Sn2GeSi2 [R3m] by DFT (PBE) => lattice constant a 4.190 Å, lattice constant c 53.12 Å, density 4.519 g/cm³, mean distance to the nearest neighbour 2.549 Å
GaAl2BN4 [#38] by PBE+D3(BJ) => lattice constant a 2.982 Å, lattice constant b 13.47 Å, lattice constant c 10.55 Å, density 2.988 g/cm³, mean distance to the nearest neighbour 1.676 Å
SnSi5Ge6 [P3m1], +3% biaxial strain in the (0001) plane by DFT (PBEsol) => lattice constant a 4.081 Å, lattice constant c 19.51 Å, density 4.100 g/cm³, mean distance to the nearest neighbour 2.437 Å, shortest distance from Sn to its first shell of neighbours 2.572 Å, longest distance from Sn to its first shell of neighbours 2.646 Å
NbRhCoAg [Pmmm], +2% biaxial strain in the (001) plane by r2SCAN meta-GGA => lattice constant a 3.606 Å, lattice constant b 4.099 Å, lattice constant c 3.966 Å, density 10.27 g/cm³, mean distance to the nearest neighbour 2.680 Å, shortest distance from Ag to its first shell of neighbours 2.680 Å
Bi3CoO6 [P1] by PBE+U => lattice constant a 5.903 Å, lattice constant b 5.915 Å, lattice constant c 5.986 Å
NdNiPdAl3 [#194], (0001)-plane biaxial strain: -1.5% by DFT (PBEsol) => lattice constant a 5.276 Å, lattice constant c 8.231 Å, density 6.532 g/cm³, mean distance to the nearest neighbour 2.641 Å, shortest distance from Ni to its first shell of neighbours 2.560 Å, longest distance from Ni to its first shell of neighbours 2.560 Å
Ca2SnO4 [#55] by DFT (PBEsol) => lattice constant a 5.739 Å, lattice constant b 9.678 Å, lattice constant c 3.270 Å, density 4.807 g/cm³, mean distance to the nearest neighbour 2.158 Å, shortest distance from Ca to its first shell of neighbours 2.347 Å [experimental value: a = 5.754, b = 9.702, c = 3.266 Å (diffraction, on the paper's own axes)]
ordered Hf0.5Ti0.5Se2 [#119], at 5 GPa by DFT (PBEsol) => lattice constant a 5.085 Å, lattice constant c 9.789 Å, density 7.116 g/cm³, mean distance to the nearest neighbour 2.527 Å, mean distance from the Se site to its 3 nearest neighbours 2.547 Å
NaNiMnO4 [#74] by PBE+U => lattice constant a 5.889 Å, lattice constant b 6.084 Å, lattice constant c 8.828 Å
TaMo2CN2 [#8] by DFT (PBEsol) => lattice constant a 7.585 Å, lattice constant b 2.899 Å, lattice constant c 5.739 Å, density 11.13 g/cm³, mean distance to the nearest neighbour 2.172 Å, β of the conventional cell 102.5 °
Ba2ZrSnO6 [#123], +1.5% uniaxial deformation along [001] by DFT (PBEsol) => lattice constant a 4.152 Å, lattice constant c 8.384 Å, density 6.670 g/cm³, mean distance to the nearest neighbour 2.247 Å, shortest distance from Zr to its first shell of neighbours 2.076 Å, longest distance from Zr to its first shell of neighbours 2.114 Å
cristobalite-type BPO4, (001)-plane biaxial strain: +0.8% by DFT (PBEsol) => lattice constant a 4.420 Å, lattice constant c 6.645 Å, density 2.706 g/cm³, mean distance to the nearest neighbour 1.478 Å, shortest distance from B to its first shell of neighbours 1.466 Å, longest distance from B to its first shell of neighbours 1.466 Å [experimental value: unstrained BPO4 (H0_7, I-4): a = 4.341, c = 6.653 Å; unstrained BPO4 (I-4): density = 2.81 g/cm³]
NaIO2F2 [#63], (010)-plane biaxial strain: +2.4% by DFT (PBEsol) => lattice constant a 7.250 Å, lattice constant b 7.304 Å, lattice constant c 7.340 Å, density 3.757 g/cm³, strain normal to the (010) plane -0.672 % [experimental value: NaIO2F2 (Cmcm): a = 6.929, b = 7.274, c = 7.35 Å (293 K, diffraction, on the paper's own axes)]
CuZnS2 [Pmc21] by DFT (PBE) => lattice constant a 3.727 Å, lattice constant b 6.505 Å, lattice constant c 6.268 Å, density 4.219 g/cm³, mean distance to the nearest neighbour 2.290 Å, shortest distance from S to its first shell of neighbours 2.271 Å
Pr3Co4Al4 [Cmcm] by DFT (PBE) => lattice constant a 10.71 Å, lattice constant b 7.480 Å, lattice constant c 10.42 Å
TiCo2Al [#123], -1.5% uniaxial deformation along [001] by DFT (PBEsol) => lattice constant a 4.080 Å, lattice constant c 2.855 Å, density 6.734 g/cm³, mean distance to the nearest neighbour 2.490 Å, shortest distance from Ti to its first shell of neighbours 2.490 Å, longest distance from Ti to its first shell of neighbours 2.490 Å
Fe3Co2Ni [#65] by DFT (PBEsol) => lattice constant a 3.796 Å, lattice constant b 11.40 Å, lattice constant c 3.035 Å, density 8.698 g/cm³, mean distance to the nearest neighbour 2.420 Å
Ti4Co7Ge6 [#229] by DFT (PBEsol) => lattice constant a 7.554 Å, density 8.012 g/cm³, mean distance to the nearest neighbour 2.433 Å
CaMg4Y [P-6m2], +1.6% biaxial strain in the (0001) plane by DFT (PBEsol) => lattice constant a 6.192 Å, lattice constant c 9.729 Å, density 2.326 g/cm³, mean distance to the nearest neighbour 3.185 Å, shortest distance from Y to its first shell of neighbours 3.523 Å, longest distance from Y to its first shell of neighbours 3.788 Å
ordered Sc0.5Al0.5N [#166] by DFT (PBE) => lattice constant a 3.057 Å, lattice constant c 14.82 Å, density 4.149 g/cm³, mean distance to the nearest neighbour 2.128 Å, shortest distance from N to its first shell of neighbours 2.100 Å, longest distance from N to its first shell of neighbours 2.212 Å
ordered BaZr0.5Ti0.5O3 [#123], (110)-plane biaxial strain: -1.5% by DFT (PBE) => lattice constant a 5.802 Å, lattice constant c 4.088 Å, density 6.152 g/cm³, mean distance to the nearest neighbour 2.180 Å, shortest distance from Ti to its first shell of neighbours 1.959 Å, longest distance from Ti to its first shell of neighbours 2.044 Å
MnRhCd2 [#225], at 4.5 GPa by DFT (PBE) => lattice constant a 6.418 Å, density 9.614 g/cm³, mean distance to the nearest neighbour 2.779 Å, shortest distance from Cd to its first shell of neighbours 2.779 Å, longest distance from Cd to its first shell of neighbours 2.779 Å, change in volume -3.830 %
Hf3ZrSe8 [C2/m], +1% biaxial strain in the (100) plane by r2SCAN+D3(BJ) => lattice constant a 12.33 Å, lattice constant b 7.586 Å, lattice constant c 6.565 Å, density 6.807 g/cm³, mean distance to the nearest neighbour 2.672 Å, shortest distance from Hf to its first shell of neighbours 2.670 Å
ordered Mg0.25Cd0.25Zn0.5O [#38], -1% uniaxial deformation along [100] by DFT (PBE) => lattice constant a 3.321 Å, lattice constant b 8.029 Å, lattice constant c 8.402 Å, density 4.914 g/cm³, mean distance to the nearest neighbour 2.012 Å, shortest distance from Zn to its first shell of neighbours 1.992 Å